- zincblende gallium monophosphide (F-43m): HSE06@PBE calculated min. direct gap 3.007 eV [experiment: smallest direct gap = 2.78 eV (zincblende, 300 K, at zone centre)]
- B2NP (C2/m): HSE06@PBE calculated min. direct gap 1.632 eV
- PbGeSeS3 (P1), on the lattice of SnGeSeS3: GGA-PBE calculated min. direct gap 0.813 eV
- Sc3AlO6 (Cm), at 4 GPa: GGA-PBE calculated min. direct gap 4.388 eV
- AlBN2 (P3m1): HSE06@PBE calculated min. direct gap 6.534 eV
- perovskite caesium calcium fluoride, -2% biaxial strain in the (001) plane: PBE0@PBE calculated min. direct gap 10.36 eV
- B5N2P3 (Imm2), +1% biaxial strain in the (010) plane: HSE06@PBE calculated min. direct gap 1.627 eV
- tin(IV) oxide (P42/nmc): B3LYP calculated min. direct gap 3.059 eV [experiment: SnO2 (P42/mnm): band gap = 3.6 eV (bulk)]
- CaZn2P2 (P-3m1), -1.5% biaxial strain in the (11-20) plane: HSE06@PBE calculated min. direct gap 1.850 eV
- spinel cadmium indium oxide (Fd-3m): HSE06@PBE calculated min. direct gap 2.523 eV
- ordered RuGe0.75Sn0.25 (R3): GW (G0W0@PBEsol) (remark: doubtful: the step to a band edge, which was taken from another method's bands, may not hold here) calculated min. direct gap 0.335 eV
- La2AlLuO6 (Pm): r²SCANh calculated min. direct gap 4.766 eV
- InGa5Te5Se, nanosheet, +0.75% biaxial strain in its plane: HSE06@PBE calculated min. direct gap 1.877 eV
- barium aluminum tantalate (P4/mmm): LDA calculated min. direct gap 1.217 eV
- AuHO2, sheet, +1.5% uniaxial strain along a shortest lattice vector, other dimensions held: PBE0@PBE calculated min. direct gap 4.077 eV
- ordered SnS0.5Se0.5 (Pmn21): rev-vdW-DF2 calculated min. direct gap 0.833 eV
- CdCl2-type anhydrous magnesium chloride, +2.4% biaxial strain in the (0001) plane, other dimensions held: HSE06@PBE calculated min. direct gap 6.655 eV [experiment: unstrained MgCl2 (R-3m): band gap = 7.5 eV (estimated from Cl K X-ray emission and absorption spectra)]
- PtPdSe4 (P21/c), -1.6% uniaxial strain along [001]: GGA-PBEsol calculated min. direct gap 0.541 eV
- In2SeS (P-6m2): HSE calculated min. direct gap 1.044 eV
- scheelite-type NaO4I (I41/a), at 6 GPa: HSE06@PBE calculated min. direct gap 3.861 eV
- ordered Mg0.6Zn0.4O (R-3m), +1.12% shear strain between [1-100] and [11-20]: GGA-PBEsol calculated min. direct gap 2.375 eV
- ZnHgI4 (P-4m2), -0.8% uniaxial strain along [100]: HSE06@PBE calculated min. direct gap 2.485 eV
- niobium dioxide fluoride (Amm2): r²SCAN calculated min. direct gap 2.637 eV [experiment: NbO2F (alloy, Pm-3m): band gap = 3.29 eV (UV-vis diffuse reflectance)]
- Ga4Al2P5As (Pmm2), -1.5% uniaxial strain along [010]: optB88-vdW calculated min. direct gap 1.492 eV